Calculated properties

Crystal & Symmetry & Case & Theory & Remark & Result & measured \\
\hline
tetragonal TaMo(100) surface & P4/nmm, #129 & 8.0 Å film & SevenNet-l3i5 (machine-learned potential) & - & E$_{surf}$ 2.72 J/m^2 & - \\
tetragonal Cd$_{2}$GeSe$_{4}$(101) surface & I$\bar{4}$2m, #121 & 10.5 Å film & DFT-HSE06 & - & conduction band minimum below the vacuum level 3.91 eV & - \\
hexagonal HfTa$_{2}$Nb$_{3}$N$_{6}$ & P$\bar{6}$m2, #187 & S$_{N}$ center (next to 6 Nb), 1 in 24 & DFT-PBEsol & - & substitution energy E$_{sub}$ 3.17 eV & - \\
monoclinic La$_{6}$NSe$_{3}$S$_{2}$(010) surface & C2/m, #12 & 6.1 Å film & BEEF-vdW & - & density of states within about 0.2 eV of the Fermi energy 0.757 states/eV per atom & - \\
cubic AuInCr$_{4}$S$_{8}$ & F$\bar{4}$3m, #216 & - & PBEsol+DMFT & - & maximum PM-phase persistent d-shell moment 3.120 μB; largest instantaneous d-shell magnetic moment 3.327 μB & - \\
monoclinic TiSnS$_{4}$(010) surface & P2$_{1}$/c, #14 & 9.2 Å film & DFT-r2SCAN & - & conduction band minimum below the vacuum level 5.05 eV & - \\
Y$_{8}$Ag$_{2}$Ga & - & (100) film, about 8 Å thick (on the ordered crystal's own axes), with Cu for the outermost Ag & mBEEF & - & density of states within about 0.2 eV of the Fermi energy 0.954 states/eV per atom & - \\
monoclinic W$_{3}$MoSSe$_{7}$ & Cm, #8 & Mo$_{W}^{0}$ center (next to 6 Se), 24-atom cell, from the pure elements & r²SCAN+D3(BJ) & - & defect formation energy -0.41 eV & - \\
hexagonal Ti$_{6}$CuGa$_{2}$(10$\bar{1}$0) surface & P$\bar{6}$2m, #189 & 6.3 Å film & HSEsol & - & calculated electronic band gap 0.00 eV & - \\
Y2Co4GaGe3 & C222 & - & GAM & - & density of states within about 0.4 eV of the Fermi energy 0.821 states/eV per atom & - \\
hexagonal ZrAuIn(11$\bar{2}$0) surface & P6$_{3}$mc, #186 & 11.4 Å film & DFT-r2SCAN & - & ⟨d$_{NN}$⟩ 2.760 angstrom; slab thickness between the outermost nuclei 9.796 angstrom; min. internuclear distance 2.690 angstrom & - \\
inverse perovskite Ba$_{3}$PbO & Pm$\bar{3}$m, #221 & - & r²SCAN+D3(BJ) & - & average volume per atom 32.6 Å3/atom & volume 32.54 Å³/atom (diffraction) \\
monoclinic B$_{2}$Al$_{8}$P$_{2}$Sb$_{7}$As & Pm, #6 & - & DFT-r2SCAN & - & enthalpy of mixing ΔH$_{mix}$ from the R3m end members BAl$_{4}$PSb$_{4}$ and BAl$_{4}$PAs$_{4}$ -6.061 meV atom⁻¹ & - \\
NbCo4Al5 & P4/mmm & (110) surface, 4.0 Å film & MS1 & - & calculated electronic band gap 0.00 eV & - \\
monoclinic TaNbCr$_{2}$B$_{4}$ & Cm, #8 & - & MACE-MPA-0 (machine-learned potential) & - & average volume per atom 10.0 Å3/atom & - \\
rhombohedral Ta$_{2}$PtAl$_{3}$ & R$\bar{3}$m, #166 & Pt$_{Ta}^{0}$ center, 24-atom cell, from the pure elements & r²SCAN+D3(BJ)-ATM & - & defect formation energy 0.69 eV & - \\
Sr2Ca2Sn3PbTe8 & C2/m & - & DFT-HSE06 & - & enthalpy of mixing ΔH$_{mix}$ from the P2/m end members SrCaSn$_{2}$Te$_{4}$ and SrCaPb$_{2}$Te$_{4}$ -0.958 meV atom⁻¹ & - \\
Ag2SnTe3 & Cc & S substituting for Te (site 3 of 3), 1 in 18 & r²SCAN+SOC & doubtful: it includes the strain energy of another functional's geometry & substitution energy E$_{sub}$ -0.22 eV & - \\
Ti6Ir7Al16 & Fm-3m & neutral Ti vacancy, 29-atom cell, from the pure elements & DFT-PBEsol & - & defect formation energy 2.55 eV & - \\
trigonal CoNi$_{3}$Cu$_{2}$(0001) surface & P$\bar{3}$m1, #164 & 6.1 Å film & DFT-HSE06 & doubtful: it includes the strain energy of another functional's geometry & E$_{surf}$ 1.56 J/m^2 & - \\
cubic K$_{2}$NaCrF$_{6}$ & Fm$\bar{3}$m, #225 & v$_{K}^{0}$ center, 30-atom cell & PBEsol+U & - & net magnetic moment of the simulation cell (spin only) 8 μB; highest spin magnetic moment among all atomic sites 2.739 μB & - \\
orthorhombic ScTe & Cmcm, #63 & - & DFT-PBEsol & - & density of states within about 0.4 eV of the Fermi energy 0.614 states/eV per atom & - \\
monoclinic CoPt$_{2}$Ni$_{3}$(010) surface & Cm, #8 & 3.9 Å film & DFT-HSE06 & - & net magnetic moment μ 1.07 μB/atom & - \\
monoclinic Ni$_{4}$In$_{3}$Bi$_{3}$ & Pm, #6 & Mn$_{Ni}$ center (site 3 of 4), 12.5% Mn & DFT-HSE06 & - & density of states within about 0.4 eV of the Fermi energy 0.390 states/eV per atom; spin polarization P close to the Fermi level -3.08 %; net magnetic moment of the simulation cell (spin only) 4.48 μB; highest spin magnetic moment among all atomic sites 4.517 μB & - \\